Simulation summary

When Fe2O3 (R-3c) is measured, the bulk modulus is 219 GPa (corundum type, single crystal, 300 K, single-crystal X-ray diffraction). DFT-r2SCAN predicts that alpha-ferric oxide has a bulk modulus of 211 GPa. DFT-r2SCAN gives Rb2AgLuF6 (I4/m) a bulk modulus of 45 GPa. r2SCAN+rVV10 gives DyAgTe2 (P-421m) a bulk modulus of 48 GPa. DFT-r2SCAN gives BaMn2P2 (I4/mmm) a bulk modulus of 55 GPa. DFT-PBEsol predicts that CoNb4Si (#124) has a bulk modulus of 205 GPa. DFT-r2SCAN predicts that zinc titanium nitride (ZnTiN2) (#166) has a bulk modulus of 232 GPa. r2SCAN+rVV10 gives WGeAs (#12) a bulk modulus of 169 GPa. r2SCAN+rVV10 gives Al2Sc4O (#139) a bulk modulus of 86 GPa. DFT-r2SCAN gives OsLaNaH6 (#216) a bulk modulus of 64 GPa. DFT-r2SCAN predicts that Ag8Cd15Al8RhO32 (I-4) has a bulk modulus of 113 GPa. DFT-r2SCAN predicts that ReNb3In4Bi8O28 (#1) has a bulk modulus of 91 GPa. r2SCAN+rVV10 gives Cu2SiS3 (#36) a bulk modulus of 92 GPa.